According to HSE12s, Sc3Ag2Hg in P4/mmm has a density of electronic states g(E) within roughly 0.2 eV on either side of the Fermi level of 0.520 states/eV per atom.

According to HSE06+D3, C5FeO5 in C2/c has a volume of 15.9 Å^3/atom. When it is measured, the volume is 16.01 Å³/atom (diffraction).